At the revPBE+D3 level, B1 lithium hydride shows an E_f of -0.53 eV per atom. As measured, it has a formation enthalpy of -21.6 kcal/mol (298 K, calorimetry).

According to vdW-DF3-opt2, monoclinic cesium carbonate (space group P21/c, no. 14) has an E_f of -1.89 eV per atom. When Cs2CO3 (P21/c) is measured, the formation enthalpy is -1139.7 kJ/mol (298 K).

According to MS2, γ-CuTi-type TiAg has an E_f of -0.08 eV per atom. In experiments on TiAg (P4/nmm), the formation enthalpy is -3.199 kJ/mol (powder, direct synthesis calorimetry).

According to GGA-PBEsol, C15 GdIr2 has an E_f of -0.77 eV per atom. In experiments on it, the formation enthalpy is -210 kJ/mol (powder, direct synthesis calorimetry).

At the optB86b-vdW level, rock salt europium selenide (space group Fm-3m, no. 225) shows an E_f of -2.11 eV per atom. When it is measured, the formation enthalpy is -450.4 kJ/mol (298.15 K, derived from mean atomisation enthalpy, Knudsen effusion mass spectrometry).

At the GGA-PBEsol level, alpha-cobalt(II) iodide (space group P-3m1, no. 164) shows an E_f of -0.02 eV per atom. In the lab, it shows a formation enthalpy of -88.7 kJ/mol (298 K).

According to revPBE, Na3VB6O13 (space group P212121) (remark: it relaxed far from the starting structure) has an E_f of -2.26 eV per atom.

At the r²SCAN+rVV10 level, YNiSb (space group F-43m) shows an E_f of -1.00 eV per atom.